Calculated properties

At the HSE06 level, monoclinic PdBi2Li8O10 in #12 shows a computed E_g^dir of 2.65 eV.

According to r²SCAN+U, Al2MnO4 spinel in #227 has a rigidity modulus of 84 GPa and an elastic modulus of 221 GPa. Experimentally, it has a shear modulus of 88.7 GPa (single crystal, Brillouin scattering).

At the r²SCAN+rVV10 level, rhombohedral GaGeSe in #166 shows a mean atomic volume of 24.1 Å³/atom.

At the HSE06 level, rhombohedral CdTlI3 in #161 shows a computed E_g^dir of 2.01 eV.

According to r2SCAN, NaPbBiCl6 in P-6 has a high-frequency dielectric constant ε_∞ (r2SCAN) of 4.73.

According to r2SCAN, tetragonal NbMg2 in #129 has an enthalpy of formation of 0.11 eV per atom.

According to PBE, LiAl(SO4)2 in P-4 (compare: mixture) has a DFT-PBE atomic volume of 15.62 Å³/atom and a ΔE_f (PBE) of -1.817 eV per atom.

At the HSE06 level, tetragonal LaCa3SbTe3 in #123 shows a computed E_g^dir of 0.49 eV.